Q: What does DFT (PBEsol) give for Al₂C₂CrZr₃ (space group No. 156)?
A: The electronic DOS in a window of about ±0.2 eV centered on the Fermi energy is 0.473 states/eV per atom, the spin polarisation near the Fermi level is 3.36 % and the maximum local spin moment is 1.144 μ_B.

Q: What does HSE06+D3(BJ) give for C₃₂H₃₄N₂O₂S₂ (space group No. 2) (at 1.5 GPa) (remark: doubtful: the cell isn't fully relaxed)?
A: The average volume per atom is 8.2 A^3/atom.
Measurements on C32H34N2O2S2 (P-1) at ambient pressure find a volume of 9.44 Å³/atom (173 K, diffraction).

Q: What does EAM (force field) give for Mg₅Zr₃ (space group No. 139) ((001) biaxial strain, ε = -4.5%)?
A: The average volume per atom is 20.5 A^3/atom.

Q: What does PET-OMat-S (machine-learned potential) give for Rh₂ScTe₂Y (space group No. 115)?
A: The average volume per atom is 22.0 A^3/atom.

Task: estimate the DFT (r2SCAN) result for Ga₄HfTi₅ (space group No. 83) (at the lattice parameters of HfTi₅Si₄).
Answer: electronic DOS in a window of about ±0.2 eV centered on the Fermi energy 1.161 states/eV per atom

Task: estimate the hybrid DFT (HSE06) result for Fe₈Ge₄Li₃Zn (space group No. 139) (remark: doubtful: the cell isn't fully relaxed).
Answer: enthalpy of formation 0.14 eV atom⁻¹

Task: estimate the rev-vdW-DF2 result for In₂SSe (space group No. 160).
Answer: computed min. direct gap 0.361 eV

Task: estimate the BLYP result for Fe5Si (space group P-62m) (remark: doubtful).
Answer: average volume per atom 12.1 A^3/atom

Task: estimate the r²SCAN+SOC result for GaGeY (space group No. 194).
Answer: enthalpy of formation -0.69 eV atom⁻¹

Task: estimate the DFT (PBEsol) result for GaScZn₂ (space group No. 63).
Answer: average volume per atom 16.2 A^3/atom

Q: What does r²SCAN+D3(BJ) give for HfN₄V₂Zr (space group No. 156) (remark: doubtful: it includes the strain energy of another functional's geometry)?
A: The enthalpy of formation is -1.17 eV atom⁻¹.

Task: estimate the r²SCAN+rVV10 result for Sn3ZrS3Se5 (space group P3m1).
Answer: average volume per atom 25.0 A^3/atom

Task: estimate the r²SCAN+rVV10 result for Al₃As₂B₃Sb₄ (space group No. 156).
Answer: electronic DOS in a window of about ±0.4 eV centered on the Fermi energy 0.077 states/eV per atom

Task: estimate the DFT (PBEsol) result for CoIrLaO₆ (space group No. 149) (at 8 GPa).
Answer: net magnetization 0.27 μB per atom

Q: What does DFT-LDA give for MgO₈Sb₄ (space group No. 2) (remark: doubtful)?
A: The conduction-band effective mass is 1.11 mₑ.

Task: estimate the rev-vdW-DF2 result for Cl₂H₅N (space group No. 44) (remark: doubtful).
Answer: directional harmonic mean hole mass ⟨1/m_h*⟩⁻¹ 4.160 mₑ

Task: estimate the DFT-LDA result for RePd2Co (space group I4/mmm).
Answer: minimum optical phonon frequency ω_min at the Γ point (imaginary modes negative) 44.26 cm-1

Task: estimate the MACE-MPA-0 (machine-learned potential) result for Sb₂TaTi₅ (space group No. 115) (uniaxial strain ε = +2% along [001]).
Answer: average volume per atom 17.8 A^3/atom

Q: What does BLYP give for AlLaNi₄ (space group No. 65)?
A: The electronic DOS in a window of about ±0.2 eV centered on the Fermi energy is 0.456 states/eV per atom.

Task: estimate the PBEsol+DMFT result for LuNi₃Si₂ (space group No. 191).
Answer: largest local d moment surviving at long times in the paramagnet 0.077 μ_B, largest instantaneous d-electron local moment 0.998 μ_B and m*/m_band 1.195

Task: estimate the DFT (r2SCAN) result for L10 FeNi (space group No. 123) (uniaxial strain ε = +2.25% along [110]).
Answer: minimum optical phonon frequency ω_min at the Γ point (imaginary modes negative) 203.9 cm-1

Q: What does RPA@r²SCAN give for O₄PbSr₃ (space group No. 221)?
A: The enthalpy of formation is -2.56 eV atom⁻¹.

Q: What does TPSS give for AgLaMgSn₂ (space group No. 119)?
A: The average volume per atom is 25.3 A^3/atom.

Task: estimate the PET-OMAD-S (machine-learned potential) result for TiTa2Nb4 (space group C2/m).
Answer: isotropic shear modulus μ (Hill approximation) 19.63 GPa, VRH Young's modulus 56.38 GPa, ν_H 0.436, polycrystalline longitudinal sound velocity 4.033 km/s, shear sound speed (polycrystalline) 1.357 km/s and θ_D from elastic constants 177.4 K

Q: What does HSE06+D3 give for MgO₃Sn₂ (space group No. 12) (-3% (001) biaxial strain, out-of-plane dimension fixed)?
A: The average distance from each atom to its closest neighbor is 2.044 Å, the minimum first-shell distance around Mg is 1.987 Å and the maximum first-shell bond length around magnesium is 1.996 Å.

Task: estimate the vdW-DF-cx result for Pd₂Se₃ (space group No. 166).
Answer: electronic DOS in a window of about ±0.2 eV centered on the Fermi energy 0.547 states/eV per atom

Q: What does TM give for In₄P (space group No. 164)?
A: The enthalpy of formation is 0.01 eV atom⁻¹.

Q: What does DFT-LDA give for BaSrZr2O6 (space group R3m) (at 5 GPa)?
A: The computed band-gap energy is 3.21 eV.

Task: estimate the MACE-MPA-0 (machine-learned potential) result for CaCd₃O₄ (space group No. 65).
Answer: K_0 114 GPa

Task: estimate the GW (G0W0@PBE) result for SSeSn₂ (space group No. 26).
Answer: computed band-gap energy 0.78 eV

Q: What does SevenNet-0 (machine-learned potential) give for CsKSe (space group P4/nmm)?
A: The C44 is 5.13 GPa, the ν_H is 0.320, the polycrystalline longitudinal sound velocity is 2.506 km/s, the shear sound speed (polycrystalline) is 1.291 km/s and the θ_D from elastic constants is 124.7 K.

Task: estimate the DFT (PBEsol) result for HgNa₂S₃SeSi (space group No. 8).
Answer: average volume per atom 23.0 A^3/atom